## Rh4BiP3S4 (space group R3)
GGA-PBEsol results
computed band gap Eg: 1.0 eV

## TiO2-II (space group Pbcn), Te substituting for Ti, 1 in 8
HSE06 results
lattice constant a: 4.623 angstrom
cell length b: 5.531 angstrom
c-axis lattice parameter: 4.964 angstrom
average nearest-neighbor distance at the 6-coordinate dopant site: 2.110 angstrom
change in cell volume per atom: 4.617 %

## HfMoN (space group P4/nmm)
HSE06 results
computed band gap Eg: 0.0 eV

## Pb3SeSTe (space group C2/c)
rMS-RPBEl results
remark: doubtful: it includes the strain energy of another functional's geometry
enthalpy of formation: -0.4 eV atom⁻¹

## Ga2O3(100) surface (space group Pbcn), 7.4 Å thick film
GGA-PBEsol results
computed smallest valence-to-conduction band gap at the same k-point: 2.533 eV
measured: bulk Ga2O3 (β, monoclinic, C2/m): smallest direct gap = 4.76 eV

## AuAl(001) surface (space group P4/nmm), 15.8 Å thick film
WC results
electronic density of states near the Fermi level (within about 0.2 eV): 0.245 states/eV per atom

## YMnGe(100) surface (space group P4/nmm), 11.8 Å thick film
GGA-PBEsol results
electronic density of states near the Fermi level (within about 0.2 eV): 0.850 states/eV per atom
spin polarisation near the Fermi level: -17.92 %
largest on-site spin moment: 2.487 μB

## Mg2Hf2Pt4SbAs3 (space group C2)
GGA-PBEsol results
mean atomic volume: 19 Å³ per atom

## NbCo5 (space group F-43m), neutral vacancy on the Co sublattice (VCo) (6-fold site), calculated in a cell of 24 atoms
GGA-PBEsol results
electronic density of states near the Fermi level (within about 0.4 eV): 1.331 states/eV per atom
spin polarisation near the Fermi level: -59.50 %
total magnetic moment per cell: 22.02 μB
largest on-site spin moment: 1.534 μB

## Sc2PdGa3 (space group P6_3/mmc)
PET-OMat-S (machine-learned potential) results
lowest zone-center optical phonon frequency (negative if imaginary): 62.89 1/cm

## InGa4AlSb6(010) surface (space group Cm), 13.1 Å thick film
r2SCAN+D4 results
EA: 3.9 eV

## Sc2Te3(010) surface (space group C2/m), 6.1 Å thick film
HSE06 results
average nearest-neighbor distance: 2.821 angstrom
z_max − z_min of the slab's atomic positions: 4.204 angstrom
shortest interatomic distance: 2.780 angstrom

## delafossite AgInO2 (space group R-3m), Te-on-Ag substitution (TeAg), x_Te = 25%
HSE06 results
remark: doubtful: the cells may be in different spin or electronic states, so their differences needn't come from the stated change
computed widest DOS gap near the Fermi level EF: 0.911 eV
computed highest occupied to lowest unoccupied eigenvalue gap: 0.000 eV
measured: AgInO2 (R-3m): optical gap = 2.1 eV (from a Tauc plot, at an unstated temperature, by diffuse reflectance, on a powder)

## NbW3S6Se2 (space group Imm2), As-on-Se substitution (AsSe), site fraction 1/4
r2SCAN+D3(BJ) results
electronic density of states near the Fermi level (within about 0.4 eV): 0.402 states/eV per atom

## MnWO4 (space group Cmcm), neutral Mn vacancy, 36-atom cell
r2SCAN+rVV10 results
remark: not the ground state
total magnetic moment per cell: 23 μB
largest on-site spin moment: 4.147 μB

## Ba2Mg4Te5S (space group C2)
r²SCAN results
mean atomic volume: 32 Å³ per atom